DFT results

| formula | space group | system | measured | method | remark | result |
|---|---|---|---|---|---|---|
| CaTh2N3F | #63 | - | - | HSE06 | - | calculated band gap 2.10 eV |
| Li4Ir7As6 | #229 | (211) slab | - | r2SCAN | - | work function 4.53 eV |
| Na2InGaGe4N8 | #1 | (01-2) slab | - | r2SCAN+rVV10 | from the mean of two faces 0.8 eV apart; a learned potential puts a cut that couldn't be used 0.22 J/m² lower | semilocal electron affinity 3.86 eV; semilocal ionisation energy 5.79 eV |
| LiNbSeS | #186 | - | - | HSE06 | - | calculated band gap 1.14 eV |
| RuOsTe4 | #10 | - | - | HSE06 | - | calculated band gap 1.05 eV |
| Ni6OF10 | #2 | - | - | r2SCAN+U | - | net magnetic moment 0.00 μB per atom |
| Ce2W3O12 | #15 | - | - | HSE06 | the magnetic order is undecided | net magnetic moment 0.12 μB per atom |
| NaLi2Ti2Ga3 | #129 | (001) slab | - | r2SCAN+rVV10 | - | work function 2.49 eV |
| NiHf6Te8 | #148 | (01-12) slab, no spin | - | r2SCAN | - | surface energy 0.36 J/m² |
| LiV6O7 | #148 | - | - | HSE06 | - | net magnetic moment 0.07 μB per atom |
| Li7Zn4GaN6 | #21 | - | - | HSE06 | - | calculated band gap 2.42 eV |
| CdP2 (cadmium diphosphide) | #92 | (001) slab | - | HSE06, as a correction to r2SCAN+rVV10 | - | ionisation energy by HSE06 5.00 eV; electron affinity by HSE06 2.86 eV |
| Hg3Si4O8 | #166 | - | - | HSE06 | - | formation energy -2.30 eV per atom |
| RaHfO3 | #221 | - | - | HSE06 | - | calculated band gap 5.21 eV |
| UO2(SeO3) (uranyl selenite) | #11 | - | - | r2SCAN+rVV10 | - | exfoliation energy 27.0 meV/Å²; exfoliation energy without the dispersion term 12.1 meV/Å² |
| Ta4W18SbP | #99 | - | - | r2SCAN | - | net magnetic moment 0.00 μB per atom |
| pyrite-type cobalt phosphosulphide | - | (100) slab, no spin | - | r2SCAN+rVV10 | - | ionization potential 5.37 eV |
| β-V2O5 | P21/m | - | V2O5 (Pmmn): smallest direct gap 2.3 eV (powder, diffuse reflectance) | HSE06 | - | calculated least direct gap 3.22 eV |
| Cs4Li2MgHfAs4 | I-42m | - | - | G0W0@r2SCAN | - | calculated band gap by G0W0 2.08 eV |
| PuO2(SO4) (plutonyl(VI) sulfate) | #14 | - | - | r2SCAN+rVV10 | - | shear modulus 17 GPa; Young's modulus 42 GPa |
| Au13Ga2 | P31m | - | - | r2SCAN | - | volume 17.3 Å³ per atom |
| LuV31C31H | I4mm | - | - | r2SCAN | - | density 6.11 g/cm³; energy above competing phases 87 meV/atom; cohesive energy 6.58 eV/atom; states at Fermi level 0.53 per eV per atom |
| MgPtTe | F-43m | - | - | r2SCAN+rVV10 | - | net magnetic moment 0.00 μB per atom |
| Hg5In2S8 | I-4m2 | - | - | r2SCAN+rVV10 | - | net magnetic moment 0.00 μB per atom |
| ZrTi2N3 | #164 | - | - | r2SCAN | - | formation energy -1.89 eV per atom |
| Zn3BeSe4 | I-42m | - | - | HSE06 | - | calculated least direct gap 3.04 eV |
| Au2Ti4N3 | #164 | (0001) slab | - | r2SCAN | - | work function 4.27 eV |
| KPtVS4 | #136 | - | - | r2SCAN+rVV10 | - | calculated least direct gap 1.48 eV |
| LiFe2Ir4Ga | #25 | - | - | r2SCAN | - | density 14.76 g/cm³; energy above competing phases 96 meV/atom; cohesive energy 5.50 eV/atom; states at Fermi level 0.49 per eV per atom |
| antiperovskite Fe3ZnC | - | (111) slab | - | r2SCAN | - | work function 5.02 eV |
| IrPd2Al2Pb | #123 | - | - | r2SCAN | - | net magnetic moment 0.00 μB per atom |
| Ge3Se4Br4 | #111 | (100) slab | - | r2SCAN+rVV10 | - | surface energy 0.09 J/m² |